Simulation summary

Crystal; Symmetry; System; Method; Result; experimental value
LaRhP; I41md; -; r2SCAN meta-GGA; heat of formation -1.39 eV per atom; -
NiAlMo2O8; P1; -; r2SCAN+U; magnetization M 0.00 μB per atom; -
Sr2Nb2O7; Cmcm; -; r2SCANh; "calculated smallest valence-to-conduction band separation at the same k-point 3.68 eV; calculated band gap with SOC 3.67 eV; mass density 5.14 g/cc; E_hull (compound itself excluded from the hull) -6 meV per atom"; "Sr2Nb2O7 (Cmc21): density 5.1 g/cm³ (X-ray density); Sr2Nb2O7 (layered perovskite, Cmc21): band gap 3.87 eV (powder, UV-vis diffuse reflectance spectroscopy), band gap 3.9 eV"
TiW2Re; Immm; (112) surface; r2SCAN meta-GGA; work function Φ 4.76 eV; -